MEAM (force field) run on MnFe₂Ni₉ intermetallic in P3̄m1, No. 164, +3% biaxial strain parallel to (0001), zero out-of-plane strain finished: strain energy per atom = 24.26 meV per atom, ⟨σ∥⟩ (tension positive) = 10.57 GPa
DFT-PBEsol run on lanthanum aluminum ruthenium selenide La₂AlRuSe₆ in P4/mmm, No. 123 finished: total magnetic moment per atom = 0.14 Bohr magnetons per atom
DFT-PBE run on Ti6AgAu in P4/mmm, P4/mmm order with 33% unlike pairs finished: mass per unit volume = 7.210 g/cm³, ⟨dNN⟩ = 2.884 Å
MACE-MPA-0 (machine-learned potential) run on strontium aluminum tin oxide SrAl₂SnO₆ in P4/mmm, No. 123 finished: volume = 10.9 A^3/atom
DFT-PBE run on Hg2CdTe3 in C2, +1.2% biaxial strain in the (001) plane finished: strain energy per atom = 0.614 meV per atom, ⟨σ∥⟩ (tension positive) = 0.293 GPa
DFT-PBEsol run on manganese gallium aluminum boride Mn₄GaAlB₄ in C2/m, No. 12 finished: total magnetic moment per atom = 0.16 Bohr magnetons per atom
DFT-PBEsol run on hexagonal LiO in P63/mmc finished: a = 3.125 Å, cell length c = 7.558 Å, mass per unit volume = 2.383 g/cm³, ⟨dNN⟩ = 1.787 Å [measured: a = 3.164, c = 7.724 Å (diffraction), density = 2.31 g/cm³]
revPBE run on wurtzite InSb in P6₃mc, No. 186, uniaxial strain ε = +3.6% along [112̄0] (remark: without LO-TO splitting) finished: maximum zone-center phonon frequency (no LO-TO splitting) = 158 cm⁻¹ [measured: unstrained InSb (zincblende, F-43m): highest zone-centre phonon = 179.6 cm⁻¹ (300 K, polarized micro-Raman)]
SevenNet-0 (machine-learned potential) run on zirconium gallium aluminum carbide Zr₄GaAlC₂ in P6̄m2, No. 187 (remark: without LO-TO splitting) finished: maximum zone-center phonon frequency (no LO-TO splitting) = 499 cm⁻¹
MACE-MPA-0 (machine-learned potential) run on TiVSi4 in Amm2 (remark: without LO-TO splitting) finished: maximum zone-center phonon frequency (no LO-TO splitting) = 418 cm⁻¹
r²SCAN+rVV10 run on magnesium chloride MgCl₂, isolated sheet finished: CBM depth below vacuum = 1.61 eV
DFT (LDA) run on α-MnS in Fm-3m, at 12 GPa (remark: not the ground state) finished: volume = 12.8 A^3/atom [measured: MnS (Fm-3m) at ambient pressure: volume = 17.82 Å³/atom (diffraction)]
PBE+D3(BJ) run on InGaSeTe in R3m, No. 160, +3% biaxial strain parallel to (0001), zero out-of-plane strain finished: strain energy per atom = 13.18 meV per atom, ⟨σ∥⟩ (tension positive) = 2.293 GPa
r²SCAN+rVV10 run on titanium oxide TiO in Pm3̄m, No. 221 finished: Voigt-Reuss-Hill Poisson ratio ν_VRH = 0.429, vL (polycrystal) = 7.558 km/s, S-wave velocity of the polycrystalline material = 2.659 km/s, Debye characteristic temperature from elastic data = 403.2 K [measured: TiO (cubic, Fm-3m): Debye temperature = 612 K]
DFT-PBE run on cubic CeO₂ finished: lowest zone-centre optic mode frequency (negative when imaginary) = 255.6 cm⁻¹
LAK run on bcc Si finished: DOS within ~0.4 eV of EF = 0.431 states/eV per atom
PET-OMat-S (machine-learned potential) run on GaBP2 in P-4m2 (remark: without LO-TO splitting) finished: maximum zone-center phonon frequency (no LO-TO splitting) = 661 cm⁻¹
DFT-PBEsol run on BiRu₂AsO₆ in R3, No. 146, (0001) plane strained biaxially by +1% finished: volume = 11.7 A^3/atom
DFT (LDA) run on zinc mercury telluride Zn₃HgTe₄ in P6₃mc, No. 186 (remark: doubtful: it includes the strain energy of another functional's geometry) finished: ΔHf = -0.17 eV atom⁻¹
DFT-r2SCAN run on Pb₂CGe in Cm, No. 8 finished: volume = 24.8 A^3/atom
PET-MAD-S 1.6 (machine-learned potential) run on BaCdBiF in P4/nmm finished: lowest zone-centre optic mode frequency (negative when imaginary) = 36.53 cm⁻¹
DFT (LDA) run on W₂SSe₃ in P3m1, No. 156 (remark: doubtful: it includes the strain energy of another functional's geometry) finished: ΔHf = -0.65 eV atom⁻¹
PW91 run on CsCl-type PbTe finished: computed energy band gap = 0.00 eV [measured: PbTe (NaCl type, Fm-3m): band gap = 0.29 eV (at L)]
DFT-PBE run on RbGeBr2I in P4/mmm, at 4 GPa finished: a = 5.320 Å, cell length c = 5.662 Å, mass per unit volume = 4.609 g/cm³, ⟨dNN⟩ = 2.915 Å, shortest center-to-vertex distance in the Br coordination polyhedron = 2.660 Å, maximum distance from Br to its first-shell neighbors = 2.660 Å